First-principles data

formula, symmetry, method, result, observed
BaTeO3, P21/m, r²SCAN+D3, density 5.64 g/cm³; energy above competing phases -30 meV/atom, -
rock-salt YAs, Fm3̄m, DFT (PBE), formation energy -1.57 eV/atom, "formation enthalpy = -324 kJ/mol (298 K, thermochemical tables)"